First-principles data

At the HSE06 level, a neutral As-on-Sb antisite (site 3 of 3) in Al7As4Sb3 (space group Cm) (28-atom cell) shows a calculated largest gap near E_F of 1.375 eV and a calculated ε(lowest unoccupied) − ε(highest occupied) of 1.375 eV. Experimentally, Al7As4Sb3 (alloy, F-43m) has a band gap of 1.64 eV (film, photocurrent spectrum).
According to PBEsol, the point defect Al_Mg (site 1 of 3) in magnesium zinc oxide Mg₅Zn₃O₈ (space group R-3m, #166) (dopant: Al, 6.67%) has a calculated largest gap near E_F of 1.693 eV and a calculated ε(lowest unoccupied) − ε(highest occupied) of 0.000 eV.
According to DD-RSH-CAM, the point defect As_P (site 1 of 2) in barium indium phosphide Ba₃In₂P₄ (space group C2/c, #15) (on 1 of 16 sublattice sites) has a calculated largest gap near E_F of 1.872 eV and a calculated ε(lowest unoccupied) − ε(highest occupied) of 1.872 eV.
According to HSEsol, the point defect Bi_W in tungsten trioxide (WO₃) (space group P-42₁m, #113) (dopant: Bi, 25%) has a calculated largest gap near E_F of 1.688 eV and a calculated ε(lowest unoccupied) − ε(highest occupied) of 0.000 eV. Experimentally, undoped WO3 (P21/c) has a band gap of 2.8 eV (approximate).
According to HSE06, the barium strontium silicide BaSrSi (space group Pnma, #62) has a calculated largest gap near E_F of 0.355 eV and a calculated ε(lowest unoccupied) − ε(highest occupied) of 0.355 eV.
At the r2SCAN level, the point defect In_Si in Li₄Ca₂MgSi₂N₆ (space group C2/m, #12) (on 1 of 4 sublattice sites) shows a calculated largest gap near E_F of 3.272 eV and a calculated ε(lowest unoccupied) − ε(highest occupied) of 0.000 eV.
According to r2SCANh, the point defect V_Hg× (site 2 of 2) in Hg₂Zn₄S₅Se (space group P3m1, #156) (36 atoms per supercell) (remark: doubtful: the run may have ended in a false, metastable or unconverged electronic or spin state) has a calculated largest gap near E_F of 0.985 eV, a calculated ε(lowest unoccupied) − ε(highest occupied) of 0.000 eV, a M_tot per cell of 0.500 μ_B and a maximum site-projected spin moment of 0.086 μ_B.
According to PBE0, the silver gallium aluminum selenide Ag₃Ga₂AlSe₆ (space group I-4, #82) has a calculated largest gap near E_F of 2.236 eV and a calculated ε(lowest unoccupied) − ε(highest occupied) of 2.236 eV.
At the HSE06 level, Ga substituting for Cd in Ag2CdGeS4 (space group Pna21) (1 in 4) shows a calculated largest gap near E_F of 1.507 eV and a calculated ε(lowest unoccupied) − ε(highest occupied) of 0.000 eV. Experimentally, undoped Ag2CdGeS4 (orthorhombic, Pna2_1, Pna21) has a band gap of 2.32 eV.
At the DD-r2SCANH level, Na₆OTe₂ (space group P-3m1, #164) shows a calculated largest gap near E_F of 3.141 eV and a calculated ε(lowest unoccupied) − ε(highest occupied) of 3.141 eV.
According to HSE06, a neutral Sn vacancy (site 2 of 3) in Sn3GeO5 (space group P21) (36-atom cell) has a calculated largest gap near E_F of 2.195 eV and a calculated ε(lowest unoccupied) − ε(highest occupied) of 2.195 eV.
According to HSE06, the point defect Gd_V in calcium vanadium oxide CaV₂O₅ (space group Pmmn, #59) (on 1 of 8 sublattice sites) (remark: doubtful: the run may have ended in a false, metastable or unconverged electronic or spin state) has a calculated largest gap near E_F of 1.840 eV, a calculated ε(lowest unoccupied) − ε(highest occupied) of 0.000 eV and a M_tot per cell of 6 μ_B.
According to B3LYP, the point defect Gd_In (4-fold site) in indium monotelluride (InTe) (space group I4/mcm, #140) (on 1 of 16 sublattice sites) has a calculated largest gap near E_F of 0.346 eV, a calculated ε(lowest unoccupied) − ε(highest occupied) of 0.346 eV, a M_tot per cell of 7 μ_B and a maximum site-projected spin moment of 7.073 μ_B. As measured, undoped InTe (tetragonal TlSe-type, I4/mcm) has a band gap of 0.4 eV (77 K, scanning tunnelling spectroscopy).
At the HSE06 level, CdIn₂GeAs₄ (space group I-42m, #121) shows a calculated largest gap near E_F of 0.394 eV and a calculated ε(lowest unoccupied) − ε(highest occupied) of 0.394 eV.
At the HSE06 level, the point defect Oᵢ× in KVS₂O₈ (space group R-3, #148) (36 atoms per supercell) (remark: doubtful) shows a calculated largest gap near E_F of 1.197 eV.
According to r2SCAN+rVV10, the point defect V_Sn× in PbSnSSe (space group P2₁/m, #11) (32 atoms per supercell) has a calculated largest gap near E_F of 0.634 eV and a calculated ε(lowest unoccupied) − ε(highest occupied) of 0.000 eV.